Calculated properties

Ru3Ta5(110) slab in P4/mmm, #123, 9.0 Å film by MACE-MPA-0 (machine-learned potential) => surface energy σ 2.30 J m⁻²
CdNaS3Sb in C2/c, #15 by HSE06 => calculated bandgap energy 2.61 eV
Pd5Ag in P4/mmm, neutral Pd vacancy (site 3 of 3), 54-atom cell by r²SCAN+D3(BJ) => DOS within ~0.4 eV of EF 1.345 states/eV per atom
CoCu2Ni3(110) slab in P4mm, #99, 3.5 Å film by PBEsol => net magnetization 0.61 Bohr magnetons per atom
Ta2VFe3 in R-3m, neutral Ta-on-V antisite, 24-atom cell, from the pure elements by r2SCAN (remark: doubtful) => formation enthalpy 0.73 eV
Hf3N8NbZr3 in R-3m, #166, tungsten on the zirconium site, 1 in 6 by r2SCAN => substitutional energy 3.64 eV
Cr2O7Si2 in C2/m, #12, tin on the chromium site, 1 in 6 by r²SCAN+rVV10 (remark: not the ground state) => calculated largest gap near EF 0.678 eV, calculated HOMO-LUMO energy gap ΔEHL 0.554 eV
HC2N3 in Cmc21 by TASK => calculated bandgap energy 5.52 eV
Au3Pt(110) slab in P4/mmm, #123, 4.1 Å film by TM (remark: doubtful: it includes the strain energy of another functional's geometry) => surface energy σ 1.72 J m⁻²
Nb4N5 in I4/m, (100) surface, 10.2 Å film by r2SCAN => calculated bandgap energy 0.00 eV
AgAl6NiTi4 in Imm2, #44, neutral aluminum vacancy (site 2 of 6), 24-atom cell, from the pure elements by HSE06 (remark: doubtful: it includes the strain energy of another functional's geometry) => formation enthalpy 1.63 eV
AlAu2Sr2 in Fdd2, #43, neutral interstitial oxygen, 30-atom cell by BLYP => DOS within ~0.4 eV of EF 0.511 states/eV per atom
H4KNa3S4 in P1, #1 by TASK => average electron effective mass 0.65 m₀
C2InSc4Sn in P-6m2, #187 by SevenNet-0 (machine-learned potential) => lowest optical phonon frequency at Γ (imaginary shown as negative) 44.79 cm^-1
CsAuF6 in R-3m, (11-20) surface, 16.1 Å film by HSE12 => calculated bandgap energy 5.20 eV
Ni3V2(001) slab in Cmcm, #63, 6.1 Å film by PBEsol => DOS within ~0.2 eV of EF 1.336 states/eV per atom, DOS spin polarization near EF 3.13 %, maximum site-projected spin moment 0.474 Bohr magnetons
AlGa2Li3O6(010) slab in Cm, #8, 4.6 Å film by HSE12 => calculated direct band gap 4.497 eV
ordered Mg0.2Cd0.8O(110) slab in I4/mmm, #139, 9.3 Å film by LDA => ionisation energy 4.93 eV
ClCuH3O3Zn in P2_1/m, #11 by HSE06 => calculated largest gap near EF 3.827 eV, calculated HOMO-LUMO energy gap ΔEHL 3.827 eV, maximum site-projected spin moment 0.765 Bohr magnetons
FePdSb4(010) slab in P2_1/c, #14, 6.4 Å film by r2SCAN (remark: doubtful: the cells may differ in a second way, such as a distortion that only some of them made, so their differences needn't come from the stated change) => vacuum work function 4.56 eV
AsIn5NP3(010) slab in Cm, #8, 4.0 Å film by PBEsol => ionisation energy 5.47 eV
HgSSe2Zn2 in I-4m2, #119 by SevenNet-l3i5 (machine-learned potential) => c44 23.85 GPa, Poisson's ratio from the Hill-averaged bulk and shear moduli 0.350, longitudinal sound velocity vl (polycrystalline) 3.649 km s⁻¹, aggregate shear-wave velocity VS 1.752 km s⁻¹, Debye temperature from elastic wave velocities 201.5 K
SrTe in P63/mmc, (10-10) surface, 11.9 Å film by vdW-DF2 => electron affinity (EA) 3.19 eV [experiment: SrTe (Fm-3m): electron affinity 2.4 eV (temperature dependence of conductivity and thermionic emission)]
Ta2Mo2Se5Te3 in P3m1, neutral Ta interstitial, 36-atom cell, from the pure elements by rVV10 (remark: doubtful: the cells may differ in a second way, such as a distortion that only some of them made, so their differences needn't come from the stated change) => formation enthalpy 1.51 eV